Relaxed structures from a DFT study of P on O's site in NbO2 (I41/a)

They can include metastable forms and reference structures, such as a clean host or a free molecule. Learned potentials proposed many of the starting structures, and made any amorphous part.

A periodic cell (Nb32O63P, charge +1), relaxed in r2SCAN with forces of up to 0.26 eV/Å left:
96
Lattice="-6.8629 -6.8629 -2.9952 -6.8629 6.8629 -2.9952 0 0 -11.981" pbc="T T T"
O -11.982 0.303 -16.56
Nb -11.874 -1.844 -16.522
Nb -8.523 5.196 -15.185
O -10.625 -1.657 -14.979
O -10.061 1.593 -15.013
O -7.042 -5.008 -14.885
Nb -8.637 -1.716 -14.767
O -7.032 1.692 -14.832
O -6.609 5.185 -14.695
Nb -5.111 -1.698 -13.667
Nb -8.614 1.875 -13.628
O -12.032 0.314 -13.524
O -5.132 0.273 -13.492
O -5.132 3.106 -13.518
O -8.689 3.825 -13.461
O -8.547 -0.19 -13.415
O -5.108 -3.7 -13.301
O -8.619 -3.231 -13.338
Nb -11.98 -1.659 -13.325
Nb -5.308 -5.226 -12.077
Nb -8.325 -1.692 -12.069
O -3.677 -1.708 -12.126
O -7.244 -5.156 -11.953
O -10.425 -1.673 -12.026
O -6.398 -1.739 -11.981
O -9.937 1.652 -11.997
O -7.239 1.688 -12.011
O -3.278 1.775 -12.044
O -6.47 5.222 -12.021
Nb -5.308 1.64 -11.883
Nb -8.389 5.193 -11.861
Nb -11.881 1.672 -11.84
O -5.162 3.237 -10.665
O -4.932 -3.871 -10.591
Nb -1.778 1.628 -10.643
O -8.549 3.604 -10.63
O -8.742 -3.031 -10.463
O -8.616 -0.342 -10.463
O -1.818 -0.316 -10.451
O -12.004 0.12 -10.503
O -5.033 0.172 -10.536
Nb -4.754 -1.887 -10.394
Nb -8.614 -4.962 -10.312
Nb -8.595 1.626 -10.318
Nb -5.018 1.742 -9.175
O -7.038 -5.026 -9.056
P -6.607 -1.954 -9.071
O -6.656 5.061 -8.965
O -10.886 -1.732 -8.925
O -10.135 1.655 -8.931
O -7.026 1.684 -8.938
O -3.106 1.717 -8.933
O -3.657 -1.686 -8.826
Nb -9.002 -1.586 -8.773
Nb -8.576 1.889 -7.656
Nb -5.101 4.944 -7.736
O -4.984 -3.668 -7.486
O -8.741 -3.203 -7.535
O -1.706 -0.178 -7.478
O -5.093 0.358 -7.515
O -5.131 3.033 -7.451
O -8.743 -0.127 -7.36
O -12.108 0.36 -7.42
O -8.551 3.795 -7.438
Nb -5.145 -1.543 -7.287
Nb -5.287 -5.197 -6.225
Nb -1.759 -1.748 -6.17
O -6.51 5.182 -6.198
O -10.682 -1.676 -6.085
Nb -8.596 -1.707 -6.117
O -7.211 1.639 -6.062
O -7.231 -5.053 -5.973
O -3.26 1.699 -6.011
O -3.672 -1.822 -5.878
O -6.611 -1.743 -5.948
O -9.944 1.821 -5.922
Nb -5.28 1.709 -5.808
Nb -8.439 5.18 -5.806
O -5.155 -3.828 -4.656
O -1.67 -0.319 -4.586
Nb -1.711 1.601 -4.583
O -8.723 -3.024 -4.519
O -8.609 -0.373 -4.498
O -5.152 0.117 -4.546
O -8.483 3.584 -4.531
Nb -5.514 5.291 -4.468
O -5.265 3.276 -4.431
Nb -8.578 -4.981 -4.301
Nb -5.127 -1.882 -4.315
Nb -8.508 1.59 -4.344
Nb -5.031 1.661 -3.166
Nb -4.994 -4.984 -2.994
O -6.705 -1.786 -3.025
O -3.563 -1.693 -3.023
O -3.084 1.732 -2.971
O -1.681 -0.079 -1.564

A periodic cell (Nb32O63P, charge +1, atomic moments summing to 1.8 μB), relaxed in r2SCAN with forces of up to 0.21 eV/Å left:
96
Lattice="-6.8629 -6.8629 -2.9952 -6.8629 6.8629 -2.9952 0 0 -11.981" pbc="T T T"
Nb -11.835 -1.889 -16.553
O -12.008 0.175 -16.47
Nb -8.511 5.191 -15.178
O -10.615 -1.718 -14.982
O -7.061 1.617 -14.941
O -10.119 1.679 -14.908
Nb -8.64 -1.72 -14.794
O -6.575 5.138 -14.711
Nb -5.121 -1.625 -13.671
Nb -8.586 1.882 -13.631
O -8.56 -0.172 -13.467
O -11.994 0.311 -13.497
O -5.173 3.038 -13.472
O -8.588 3.807 -13.482
O -8.47 -3.237 -13.426
O -5.123 0.333 -13.435
O -5.136 -3.591 -13.331
Nb -11.992 -1.635 -13.333
Nb -8.395 -1.688 -12.161
Nb -5.308 -5.188 -12.113
O -3.644 -1.622 -12.12
O -10.415 -1.747 -12.018
O -6.441 -1.643 -11.983
O -9.93 1.691 -12.027
O -3.23 1.81 -11.958
O -6.477 5.15 -12.004
O -7.229 -5.154 -11.902
O -7.257 1.674 -11.935
Nb -11.871 1.691 -11.8
Nb -5.304 1.654 -11.846
Nb -8.382 5.119 -11.824
O -5.179 3.232 -10.663
O -8.651 -3.1 -10.6
Nb -1.682 1.577 -10.632
O -5.077 -3.803 -10.483
Nb -4.96 -1.884 -10.53
O -1.67 -0.334 -10.456
O -12.021 0.141 -10.465
O -4.979 0.286 -10.47
O -8.627 3.578 -10.465
O -8.78 -0.422 -10.425
Nb -8.6 -5.087 -10.282
Nb -8.654 1.512 -10.331
O -3.582 -1.703 -9.057
Nb -5.003 1.845 -9.061
O -7.012 -5.092 -9.046
Nb -9.025 -2.04 -8.97
P -6.687 -1.466 -9.006
O -7.057 1.559 -9.01
O -3.08 1.791 -9.031
O -6.694 5.17 -8.988
O -10.893 -1.687 -8.935
O -10.134 1.622 -8.856
Nb -5.137 5.006 -7.754
Nb -4.948 -1.539 -7.592
O -1.791 -0.184 -7.566
Nb -8.575 1.811 -7.618
O -8.779 -0.399 -7.495
O -8.532 3.72 -7.527
O -5.025 -3.614 -7.431
O -12.144 0.327 -7.384
O -4.954 0.447 -7.425
O -5.208 3.059 -7.397
O -8.685 -3.135 -7.333
Nb -5.269 -5.169 -6.164
O -6.529 5.139 -6.209
O -10.682 -1.728 -6.07
Nb -1.807 -1.712 -6.145
O -7.215 -5.057 -5.974
O -6.501 -1.687 -5.999
Nb -8.405 -1.602 -6.034
O -7.256 1.555 -6.013
O -9.953 1.702 -6.025
O -3.715 -1.703 -5.869
O -3.274 1.854 -5.934
Nb -11.895 1.75 -5.809
Nb -5.304 1.705 -5.791
Nb -8.447 5.182 -5.815
O -8.683 -3.008 -4.555
Nb -1.686 1.63 -4.624
O -8.548 3.578 -4.556
O -5.126 -3.801 -4.543
O -8.682 -0.367 -4.514
O -1.699 -0.29 -4.475
O -5.148 0.147 -4.545
Nb -5.514 5.29 -4.492
O -5.289 3.25 -4.402
Nb -8.591 -4.994 -4.328
Nb -5.119 -1.893 -4.339
Nb -8.61 1.653 -4.319
O -7.031 -4.997 -3.07
O -6.688 -1.706 -3.089
Nb -5.006 1.662 -3.134
O -3.581 -1.756 -3.037
O -3.092 1.727 -2.99
O -1.704 -0.083 -1.585

A periodic cell (Nb32O63P, atomic moments summing to 0.9 μB), relaxed in r2SCAN with forces of up to 0.28 eV/Å left:
96
Lattice="-6.8629 -6.8629 -2.9952 -6.8629 6.8629 -2.9952 0 0 -11.981" pbc="T T T"
O -12.056 0.193 -16.483
Nb -8.543 5.15 -15.171
O -7.051 -4.989 -15.006
O -10.643 -1.7 -14.976
O -10.107 1.616 -14.996
O -7.053 1.586 -14.888
Nb -8.656 -1.705 -14.824
O -6.594 5.113 -14.706
Nb -5.121 -1.613 -13.643
Nb -8.607 1.876 -13.644
O -8.605 -0.187 -13.453
O -12.028 0.348 -13.482
O -5.175 3.039 -13.495
O -8.549 3.778 -13.454
Nb -5.004 4.963 -13.537
O -8.611 -3.232 -13.431
O -5.137 0.311 -13.425
O -5.169 -3.612 -13.339
Nb -12.002 -1.598 -13.328
Nb -8.42 -1.703 -12.16
Nb -5.316 -5.175 -12.105
O -3.655 -1.73 -12.122
O -7.248 -5.086 -11.966
O -10.448 -1.665 -11.989
O -6.477 -1.685 -11.969
O -9.918 1.68 -11.966
O -7.244 1.661 -12.009
O -3.271 1.781 -12.027
O -6.475 5.155 -11.975
Nb -11.853 1.66 -11.792
Nb -5.309 1.682 -11.816
Nb -8.435 5.171 -11.796
Nb -1.737 1.584 -10.648
O -5.149 3.257 -10.57
O -4.972 -3.882 -10.512
O -8.725 -3.029 -10.521
Nb -5.044 -1.908 -10.48
O -8.643 -0.37 -10.465
O -1.655 -0.315 -10.482
O -5.04 0.183 -10.502
O -8.51 3.582 -10.5
O -11.972 0.129 -10.422
Nb -8.586 -4.994 -10.307
Nb -8.551 1.62 -10.314
O -3.525 -1.69 -9.228
Nb -5.015 1.722 -9.148
O -7.026 -4.993 -8.979
O -3.085 1.725 -8.966
O -6.674 5.157 -8.981
O -10.905 -1.841 -8.885
Nb -9.005 -1.667 -8.941
O -10.088 1.616 -8.936
O -7.03 1.555 -8.879
P -6.62 -1.919 -8.834
Nb -5.139 4.947 -7.721
Nb -4.711 -1.581 -7.571
Nb -8.576 1.86 -7.613
O -8.81 -0.262 -7.462
O -1.644 -0.102 -7.53
O -8.528 3.765 -7.489
O -4.921 -3.67 -7.401
O -8.848 -3.186 -7.41
O -12.119 0.323 -7.409
O -4.992 0.324 -7.439
O -5.192 3.033 -7.45
Nb -1.811 -1.676 -6.161
O -6.521 5.183 -6.195
Nb -5.284 -5.187 -6.138
O -10.714 -1.707 -6.052
Nb -8.359 -1.718 -6.131
O -7.228 -5.047 -6.004
O -6.479 -1.751 -5.968
O -7.224 1.57 -6.048
O -9.961 1.75 -5.995
O -3.27 1.773 -6.028
O -3.712 -1.789 -5.788
Nb -11.886 1.743 -5.818
Nb -5.287 1.677 -5.807
Nb -8.446 5.169 -5.805
O -8.69 -3.015 -4.576
O -8.638 -0.397 -4.571
O -5.143 0.109 -4.561
Nb -1.739 1.642 -4.627
O -8.504 3.543 -4.57
O -5.113 -3.831 -4.543
O -1.717 -0.285 -4.484
Nb -5.524 5.267 -4.463
O -5.307 3.222 -4.419
Nb -8.602 -5.003 -4.33
Nb -5.131 -1.907 -4.288
Nb -8.562 1.589 -4.332
Nb -5.035 1.632 -3.154
O -6.714 -1.768 -3.048
O -3.581 -1.749 -3.004
O -3.116 1.683 -2.955
O -1.672 -0.1 -1.551

A periodic cell (Nb32O63P, charge +3), relaxed in r2SCAN with forces of up to 0.15 eV/Å left:
96
Lattice="-6.8629 -6.8629 -2.9952 -6.8629 6.8629 -2.9952 0 0 -11.981" pbc="T T T"
O -11.887 0.321 -16.511
O -10.625 -1.725 -14.97
Nb -11.851 1.479 -14.952
O -9.844 1.594 -14.953
O -6.973 -5.034 -14.886
O -7.206 1.706 -14.906
Nb -8.631 -1.765 -14.774
O -6.581 5.247 -14.699
Nb -5.095 -1.903 -13.682
O -5.19 0.229 -13.576
O -8.503 -0.212 -13.491
O -12.033 0.228 -13.455
O -5.18 3.072 -13.491
O -8.646 3.8 -13.514
Nb -5.011 4.994 -13.524
O -5.017 -3.842 -13.261
Nb -8.663 1.863 -13.329
O -8.516 -3.227 -13.239
Nb -1.653 -1.648 -12.172
O -10.385 -1.693 -12.054
O -3.69 -1.622 -12.129
Nb -5.21 1.432 -12.064
O -7.043 -5.165 -11.958
O -6.384 -1.7 -12.011
Nb -8.342 -1.641 -12.032
O -10.045 1.675 -11.997
O -7.212 1.655 -11.993
O -3.215 1.749 -11.968
O -6.474 5.206 -12.011
Nb -8.389 5.21 -11.873
O -5.206 3.033 -10.759
Nb -8.497 -4.963 -10.658
O -8.591 3.621 -10.652
O -4.898 -3.837 -10.588
O -12.018 0.185 -10.612
Nb -1.68 1.664 -10.595
O -8.676 -0.312 -10.464
O -5.034 0.351 -10.512
O -8.711 -3.05 -10.418
Nb -4.792 -1.844 -10.417
O -1.779 -0.288 -10.429
Nb -8.648 1.655 -10.306
Nb -5.121 4.979 -10.327
P -6.625 -1.846 -9.09
O -7.283 -5.072 -9.012
O -10.896 -1.653 -8.961
O -7.059 1.686 -9.011
O -3.149 1.753 -8.986
Nb -5.095 2.024 -9.006
O -6.699 5.06 -8.977
Nb -5.32 -5.133 -8.901
O -3.663 -1.659 -8.869
O -10.164 1.685 -8.947
Nb -9.022 -1.62 -8.771
Nb -5.109 4.984 -7.779
Nb -8.599 1.886 -7.667
O -5.048 -3.672 -7.514
O -8.769 -3.21 -7.501
O -1.719 -0.166 -7.471
O -5.081 0.421 -7.497
O -8.688 -0.142 -7.377
O -12.105 0.4 -7.444
O -8.537 3.782 -7.419
Nb -5.114 -1.481 -7.294
O -5.143 3.056 -7.31
Nb -5.383 -5.198 -6.255
Nb -1.759 -1.724 -6.161
O -3.086 1.715 -6.174
O -6.521 5.243 -6.226
O -7.327 -5.072 -6.059
O -10.691 -1.664 -6.071
Nb -8.586 -1.703 -6.101
O -7.147 1.651 -6.054
O -6.609 -1.731 -5.983
O -3.688 -1.834 -5.878
O -9.893 1.78 -5.911
Nb -8.448 5.182 -5.802
Nb -5.051 1.706 -5.736
O -5.192 -3.857 -4.712
O -1.762 -0.284 -4.562
O -8.705 -3.033 -4.531
O -5.228 0.074 -4.492
Nb -8.327 1.592 -4.529
Nb -5.533 5.314 -4.495
O -8.619 -0.374 -4.441
Nb -2.103 1.605 -4.449
O -5.293 3.329 -4.448
O -8.524 3.585 -4.44
Nb -8.53 -4.983 -4.261
Nb -5.139 -1.906 -4.314
Nb -5.086 1.693 -3.196
Nb -4.977 -4.917 -3.037
O -6.708 -1.869 -2.991
O -3.563 -1.685 -3.018
O -3.125 1.736 -2.762
O -1.645 -0.068 -1.554

A periodic cell (Nb32O63P, charge +2, atomic moments summing to 0.9 μB), relaxed in r2SCAN with forces of up to 0.31 eV/Å left:
96
Lattice="-6.8629 -6.8629 -2.9952 -6.8629 6.8629 -2.9952 0 0 -11.981" pbc="T T T"
O -11.986 0.322 -16.559
Nb -11.885 -1.836 -16.514
Nb -8.527 5.194 -15.187
O -10.623 -1.651 -14.982
O -10.053 1.582 -15.008
O -7.043 -5.003 -14.907
Nb -8.638 -1.706 -14.753
O -7.031 1.691 -14.826
O -6.616 5.193 -14.693
Nb -5.114 -1.706 -13.673
Nb -8.609 1.881 -13.623
O -12.033 0.311 -13.516
O -5.12 0.271 -13.5
O -5.129 3.115 -13.523
O -8.69 3.835 -13.462
O -8.537 -0.183 -13.409
O -5.098 -3.727 -13.313
O -8.615 -3.231 -13.35
Nb -11.967 -1.673 -13.321
Nb -5.301 -5.236 -12.058
Nb -8.308 -1.692 -12.082
O -3.679 -1.715 -12.141
O -3.269 1.794 -12.056
O -7.242 -5.166 -11.965
O -10.414 -1.672 -12.021
O -6.386 -1.744 -11.98
O -9.933 1.658 -11.994
O -7.234 1.692 -12.007
O -6.47 5.232 -12.011
Nb -5.302 1.635 -11.894
Nb -8.387 5.205 -11.875
Nb -11.874 1.678 -11.841
Nb -1.772 1.63 -10.66
O -5.16 3.231 -10.676
O -8.542 3.612 -10.654
O -4.929 -3.866 -10.597
O -8.744 -3.03 -10.461
O -8.621 -0.337 -10.469
O -1.824 -0.317 -10.459
O -12.005 0.124 -10.507
O -5.019 0.18 -10.54
Nb -4.736 -1.879 -10.392
Nb -8.607 -4.99 -10.336
Nb -8.59 1.662 -10.317
Nb -5.017 1.748 -9.17
Nb -8.612 5.102 -9.162
O -7.038 -4.985 -9.062
P -6.58 -1.936 -9.056
O -6.65 5.066 -8.966
O -10.893 -1.739 -8.904
Nb -9.007 -1.611 -8.898
O -10.122 1.61 -8.93
O -7.029 1.64 -8.933
O -3.103 1.712 -8.947
O -3.649 -1.68 -8.818
Nb -5.098 4.949 -7.734
Nb -8.575 1.868 -7.644
O -4.961 -3.669 -7.481
O -8.718 -3.119 -7.505
O -1.708 -0.185 -7.459
O -5.063 0.364 -7.504
O -5.14 3.035 -7.451
O -8.71 -0.235 -7.439
O -12.121 0.365 -7.416
O -8.534 3.767 -7.441
Nb -5.118 -1.538 -7.27
Nb -5.288 -5.196 -6.226
O -6.512 5.187 -6.201
O -10.691 -1.659 -6.077
O -7.218 1.595 -6.065
O -7.232 -5.032 -5.997
Nb -8.62 -1.717 -6.047
O -6.622 -1.728 -5.973
O -3.253 1.755 -6.009
O -3.652 -1.825 -5.856
O -9.933 1.771 -5.94
Nb -5.286 1.71 -5.811
Nb -8.442 5.171 -5.816
O -5.139 -3.829 -4.666
O -1.666 -0.304 -4.576
Nb -1.706 1.6 -4.617
O -8.707 -3.015 -4.516
O -8.604 -0.378 -4.499
O -5.131 0.125 -4.55
O -8.485 3.577 -4.541
Nb -5.529 5.292 -4.466
O -5.279 3.28 -4.432
Nb -8.575 -5.009 -4.325
Nb -5.133 -1.872 -4.32
Nb -8.503 1.606 -4.337
Nb -5.028 1.668 -3.167
Nb -4.992 -4.973 -3.01
O -6.71 -1.782 -3.032
O -3.565 -1.713 -3.024
O -3.077 1.762 -2.999
O -1.686 -0.084 -1.586

A periodic cell (Nb32O63P, charge +5), relaxed in r2SCAN with forces of up to 0.17 eV/Å left:
96
Lattice="-6.8629 -6.8629 -2.9952 -6.8629 6.8629 -2.9952 0 0 -11.981" pbc="T T T"
O -12.093 0.184 -16.54
Nb -11.996 1.699 -15.288
Nb -8.561 5.063 -15.143
O -7.192 -5.093 -14.994
O -10.659 -1.635 -14.972
O -10.082 1.577 -14.92
O -7.012 1.572 -14.941
Nb -8.647 -1.681 -14.792
O -6.596 4.992 -14.7
Nb -5.129 -1.591 -13.686
O -5.163 -3.687 -13.59
Nb -8.571 1.86 -13.618
O -8.617 -3.242 -13.529
O -5.101 2.982 -13.504
Nb -5.008 4.93 -13.519
O -8.592 -0.197 -13.382
O -12.07 0.487 -13.413
O -8.543 3.768 -13.382
Nb -11.997 -1.48 -13.341
O -5.023 0.368 -13.267
O -3.671 -1.841 -12.156
Nb -8.417 -1.757 -12.126
O -6.472 -1.722 -12.019
O -10.467 -1.641 -11.967
O -7.217 1.681 -11.996
O -6.47 5.229 -11.976
O -7.063 -5.041 -11.905
O -9.981 1.766 -11.923
O -3.148 1.773 -11.926
Nb -5.308 1.791 -11.783
Nb -8.428 5.237 -11.808
O -4.93 -3.826 -10.673
Nb -12.013 -1.492 -10.677
Nb -8.577 -5.021 -10.596
O -1.68 -0.325 -10.583
Nb -5.013 -1.74 -10.511
O -8.598 -0.321 -10.488
O -5.072 0.255 -10.517
O -12.102 0.467 -10.539
O -5.124 3.329 -10.485
O -8.482 3.631 -10.537
O -8.746 -3.045 -10.421
Nb -1.713 1.576 -10.316
Nb -8.569 1.706 -10.326
O -3.524 -1.675 -9.198
Nb -5.202 1.771 -9.12
Nb -5.049 -4.839 -9.029
Nb -9.005 -1.573 -9.034
O -10.103 1.527 -8.968
O -6.638 5.128 -8.966
O -7.163 -4.923 -8.895
P -6.63 -2.076 -8.921
O -10.893 -1.804 -8.918
O -3.217 1.706 -8.926
O -7.117 1.532 -8.775
Nb -4.794 -1.692 -7.565
O -8.687 -0.404 -7.485
O -12.184 0.16 -7.534
O -4.992 0.291 -7.455
Nb -8.658 1.839 -7.549
O -5.148 3.231 -7.541
O -8.56 3.717 -7.482
O -8.809 -3.066 -7.421
O -4.887 -3.792 -7.324
O -1.65 -0.099 -7.313
Nb -5.265 1.816 -6.205
O -6.516 5.119 -6.167
O -10.734 -1.737 -6.058
Nb -1.798 -1.701 -6.123
Nb -11.957 1.654 -6.062
O -7.272 -5.015 -5.984
Nb -8.375 -1.79 -5.998
O -6.485 -1.72 -5.994
O -10.008 1.605 -5.991
O -7.185 1.597 -6.014
O -3.136 1.803 -5.942
Nb -5.296 -5.131 -5.811
O -3.699 -1.77 -5.785
Nb -8.457 5.138 -5.815
O -5.044 0.381 -4.726
O -8.685 -0.397 -4.579
Nb -1.746 1.652 -4.594
O -8.583 3.508 -4.644
O -5.177 -3.674 -4.481
O -8.7 -3.062 -4.527
O -1.668 -0.266 -4.488
O -5.24 3.001 -4.498
Nb -5.499 4.972 -4.432
Nb -5.129 -1.58 -4.294
Nb -8.571 1.597 -4.338
O -6.749 -1.704 -3.093
O -3.559 -1.697 -3.035
Nb -5.055 1.365 -3.006
O -3.063 1.681 -2.972
O -1.68 -0.17 -1.5
Nb -1.803 1.772 -1.314

A periodic cell (Nb32O63P, charge +4, atomic moments summing to 0.9 μB), relaxed in r2SCAN with forces of up to 0.12 eV/Å left:
96
Lattice="-6.8629 -6.8629 -2.9952 -6.8629 6.8629 -2.9952 0 0 -11.981" pbc="T T T"
O -12.089 0.165 -16.548
Nb -12.002 1.691 -15.29
Nb -8.554 5.066 -15.151
O -7.189 -5.083 -14.993
O -10.655 -1.646 -14.976
O -10.082 1.554 -14.934
O -7.023 1.576 -14.93
Nb -8.65 -1.686 -14.789
O -6.597 4.97 -14.701
Nb -5.131 -1.589 -13.687
O -5.157 -3.682 -13.593
Nb -8.591 1.863 -13.61
O -8.623 -3.249 -13.519
O -5.098 2.976 -13.506
Nb -5.012 4.922 -13.521
O -8.592 -0.192 -13.382
O -12.07 0.509 -13.42
O -8.552 3.771 -13.385
Nb -11.988 -1.436 -13.339
O -5.047 0.37 -13.267
O -3.663 -1.803 -12.167
Nb -8.412 -1.756 -12.135
O -6.469 -1.725 -12.013
O -10.463 -1.622 -11.958
O -7.226 1.686 -11.998
O -6.459 5.233 -11.977
O -7.07 -5.031 -11.9
O -9.985 1.811 -11.902
O -3.159 1.76 -11.925
Nb -5.315 1.794 -11.778
Nb -8.418 5.226 -11.8
O -4.895 -3.807 -10.737
Nb -12.009 -1.445 -10.676
Nb -8.59 -5.035 -10.596
O -1.652 -0.326 -10.594
Nb -4.995 -1.763 -10.504
O -8.555 -0.35 -10.468
O -5.098 0.248 -10.52
O -12.111 0.502 -10.541
O -5.14 3.335 -10.481
O -8.437 3.628 -10.494
O -8.755 -3.052 -10.436
Nb -8.612 1.69 -10.354
Nb -1.715 1.567 -10.321
O -3.498 -1.613 -9.205
Nb -5.208 1.772 -9.126
Nb -5.112 -4.734 -9.029
Nb -8.979 -1.601 -9.027
O -10.117 1.489 -8.966
O -6.631 5.165 -8.966
O -7.207 -4.947 -8.903
P -6.605 -2.186 -8.921
O -10.88 -1.771 -8.916
O -3.22 1.698 -8.929
O -7.115 1.542 -8.801
Nb -4.77 -1.692 -7.568
Nb -8.644 1.827 -7.566
O -8.649 -0.417 -7.491
O -12.235 0.158 -7.513
O -5.011 0.282 -7.463
O -5.14 3.244 -7.549
O -8.56 3.709 -7.492
O -8.823 -3.072 -7.415
O -4.912 -3.764 -7.256
O -1.662 -0.106 -7.317
Nb -5.253 1.831 -6.217
O -6.507 5.098 -6.171
O -10.725 -1.733 -6.06
Nb -1.792 -1.704 -6.123
O -7.289 -5.014 -5.983
Nb -8.375 -1.795 -5.99
O -6.49 -1.723 -5.989
Nb -11.942 1.648 -6.038
O -10 1.597 -6.004
O -7.181 1.606 -6.025
O -3.143 1.794 -5.941
Nb -5.278 -5.125 -5.803
O -3.697 -1.767 -5.779
Nb -8.451 5.13 -5.819
O -5.065 0.38 -4.733
O -8.681 -0.395 -4.584
Nb -1.748 1.637 -4.57
O -8.585 3.505 -4.641
O -5.177 -3.677 -4.467
O -8.707 -3.073 -4.526
O -1.663 -0.285 -4.479
O -5.242 2.997 -4.502
Nb -5.484 4.981 -4.431
Nb -5.129 -1.579 -4.293
Nb -8.566 1.594 -4.339
O -6.752 -1.709 -3.098
O -3.555 -1.698 -3.032
Nb -5.062 1.358 -3.01
O -3.081 1.663 -2.965
O -1.669 -0.171 -1.513
Nb -1.795 1.765 -1.303

A periodic cell (Nb32O63P, charge +7), relaxed in r2SCAN with forces of up to 0.35 eV/Å left:
96
Lattice="-6.8629 -6.8629 -2.9952 -6.8629 6.8629 -2.9952 0 0 -11.981" pbc="T T T"
O -12.042 0.243 -16.456
Nb -11.929 -1.78 -16.223
Nb -8.426 5.131 -15.209
O -10.352 -1.512 -14.966
O -10.149 1.569 -14.957
O -7.044 -5.128 -14.924
O -7.044 1.667 -14.866
Nb -8.42 -1.43 -14.822
O -6.497 5.111 -14.742
Nb -8.481 -5.002 -13.585
Nb -11.92 -1.664 -13.571
Nb -8.618 1.607 -13.571
O -5.146 3.091 -13.64
O -5.108 -3.69 -13.468
Nb -4.946 -1.583 -13.503
O -8.578 3.695 -13.493
O -8.47 -3.016 -13.425
O -12.112 0.436 -13.408
O -5.068 0.435 -13.407
O -8.432 -0.354 -13.114
O -6.432 -1.717 -12.161
Nb -5.277 -5.142 -12.107
O -3.622 -1.76 -12.044
O -10.435 -1.605 -12.007
O -10.078 1.745 -11.956
Nb -5.121 2.046 -11.972
O -7.321 -5.098 -11.913
O -7.153 1.858 -11.899
O -3.115 1.911 -11.92
O -6.63 5.173 -11.911
Nb -8.36 -1.813 -11.645
Nb -11.98 -1.557 -10.78
Nb -8.664 1.717 -10.66
O -4.971 -3.821 -10.625
Nb -5.047 -1.467 -10.558
O -1.683 -0.259 -10.563
O -5.188 0.418 -10.562
O -9.081 -3.336 -10.536
O -12.024 0.434 -10.507
O -8.623 3.791 -10.488
O -8.625 -0.264 -10.361
O -5.137 3.154 -10.285
P -6.786 -2.446 -9.282
Nb -1.693 -1.675 -9.247
O -3.11 1.554 -9.212
O -6.618 5.257 -9.077
O -7.361 -5.228 -9.002
Nb -5.408 -4.898 -9.037
O -10.916 -1.713 -9.027
O -3.674 -1.725 -9.027
O -7.212 1.717 -9.018
Nb -8.599 5.067 -9.004
O -9.844 1.698 -8.934
Nb -9.024 -1.718 -8.799
Nb -11.82 1.653 -8.818
Nb -5.062 1.711 -8.78
Nb -5.181 -1.833 -7.709
O -8.723 -3.26 -7.477
O -1.847 -0.428 -7.535
O -5.273 0.098 -7.456
O -5.22 3.318 -7.515
O -8.575 3.742 -7.518
O -4.93 -3.85 -7.397
O -8.601 -0.281 -7.424
O -11.986 0.162 -7.446
Nb -2.118 1.596 -7.447
Nb -8.322 1.734 -7.427
Nb -5.069 1.725 -6.207
O -6.566 5.232 -6.239
O -6.98 -5.07 -5.978
O -6.578 -1.878 -6.025
O -10.696 -1.767 -5.976
Nb -8.8 -1.796 -6.041
O -3.768 -1.716 -5.978
O -9.875 1.639 -6.004
Nb -11.829 1.673 -6.004
O -7.148 1.698 -5.912
Nb -8.505 5.153 -5.805
O -3.134 1.602 -5.75
Nb -5.224 -1.741 -4.696
O -8.433 -0.402 -4.608
Nb -8.497 -4.98 -4.525
O -1.761 -0.368 -4.526
O -5.185 0.269 -4.548
O -5.195 3.144 -4.503
O -8.599 3.535 -4.534
Nb -5.602 5.089 -4.513
O -5.059 -3.708 -4.421
O -8.504 -2.985 -4.346
Nb -8.581 1.573 -4.253
Nb -1.676 1.582 -4.246
Nb -5.117 1.648 -3.179
O -3.736 -1.664 -3.068
O -6.393 -1.61 -3.009
O -3.163 1.738 -2.863
O -1.677 -0.108 -1.454
